Within HSE, SrBe₂P₂ (P3̄m1) is found to have a calculated minimum direct energy gap of 1.77 eV. CuBS₂ (Pna2₁) was studied in r2SCANh, where its calculated minimum direct energy gap equals 3.30 eV, its crystallographic density D_x equals 4.07 g/cm3 and its energy relative to competing phases equals -43 meV/atom. As measured, CuBS2 (I-42d) has a band gap of 3.61 eV (powder, UV-Vis diffuse reflectance). orthorhombic distrontium silicide (Pnma) was studied in LAK, where its calculated minimum direct energy gap equals 0.76 eV. AcICl₃ (P1̄) was studied in HSE, where its calculated minimum direct energy gap equals 2.90 eV. Within HSE, Ca₂Cd₂P₂Te (R3̄m) is found to have a calculated minimum direct energy gap of 1.81 eV. Within r²SCAN, strontium chromate (SrCrO₄) (I4₁/a) is found to have a calculated minimum direct energy gap of 2.79 eV. WTeS (P6₃mc) was studied in HSE, where its calculated minimum direct energy gap equals 1.94 eV. Sr2GdTaO6 (I4/m) was studied in r²SCAN, where its calculated minimum direct energy gap equals 4.05 eV.